Calculations on tetragonal AgAlSnO4 (I-4) with MACE-MPA-0 (machine-learned potential) yield a volume per atom of 16.7 Å³ per atom. With EAM (force field), we obtain for Pt5NiAu4 (P4/mmm) (remark: doubtful: it relaxed to a cell whose proportions differ from the given one's by over 8%) a volume per atom of 15.3 Å³ per atom. With HSE06 hybrid DFT, we obtain for Al2SSe2 (Cc) (+0.5% uniaxial strain along [001]) a volume per atom of 24.5 Å³ per atom. Calculations on monoclinic Pt3Ag2Cu2 (C2/m) with EAM (force field) yield a volume per atom of 14.1 Å³ per atom. With GGA-PBEsol, we obtain for tetragonal BaBi2PdO5 (P4/mbm) a volume per atom of 14.8 Å³ per atom. With PET-OMat-S (machine-learned potential), we obtain for trigonal Gd2CN2O2 (P-3m1) (+0.75% biaxial strain in the (0001) plane) a volume per atom of 14.9 Å³ per atom. With r2SCAN meta-GGA, we obtain for cubic CmO2 (Fm-3m) (-1% biaxial strain in the (111) plane) a volume per atom of 13.1 Å³ per atom. Calculations on chalcopyrite AgAlS2 (I-42d) (-1% biaxial strain in the (100) plane) with HSE06 hybrid DFT yield a volume per atom of 21.2 Å³ per atom. As measured, unstrained AgAlS2 (I-42d) has a volume of 20.80 Å³/atom (diffraction). Calculations on orthorhombic SiO2 (silica) (Ama2) (at 16 GPa) with MACE-MPA-0 (machine-learned potential) yield a volume per atom of 11.4 Å³ per atom. When SiO2 (P3221) at ambient pressure is measured, the volume is 12.57 Å³/atom (diffraction). Calculations on orthorhombic Ru2PtPdNi4 (Pmm2) (+1% biaxial strain in the (010) plane) with r2SCAN meta-GGA yield a volume per atom of 12.6 Å³ per atom. With PET-OMat-S (machine-learned potential), we obtain for NbSn (I4/mmm) a volume per atom of 23.1 Å³ per atom. Calculations on monoclinic Co2NiCu (P21/m) (-3% uniaxial strain along [100]) with r2SCAN meta-GGA yield a volume per atom of 10.8 Å³ per atom.